compound & symmetry & case & theory & remark & result & lab value \\
\hline
Ni4Cu5Sn3 & P3m1, No. 156 & - & PBEsol & - & volume 13 Å³/atom & - \\
TiNiGeSi & Pmn21, No. 31 & - & PET-OMat-S (machine-learned potential) & - & heat of formation -0.4 eV/atom & - \\
Sb2SeTe2 & - & free-standing 2D crystal, in-plane strain: +1.5%, biaxial & PBEsol & doubtful & E_vac − E_VBM 5.6 eV & - \\
Pr2O3 & P-3m1 & - & LAK & - & volume 16 Å³/atom & Pr2O3 (P321): volume = 15.40 Å³/atom (diffraction) \\
GeZrO4 & Pc, No. 7 & - & r²SCAN & - & calculated lowest direct band-gap energy E_dir 4.185 eV & - \\
La2CuMg & P4/mmm, No. 123 & - & PBE & - & heat of formation -0.1 eV/atom & - \\
LaLuO3 & P3m1 & +0.75% uniaxial strain along [11-20] & PET-OMat-S (machine-learned potential) & without LO-TO splitting & highest optical phonon frequency at Γ 515 cm⁻¹ & - \\
ordered Ta0.25Nb0.75Co3 & Pmm2, No. 25 & ε = -3.6% along [010], all other strain components zero & PBEsol & - & calculated E_gap 0.0 eV & - \\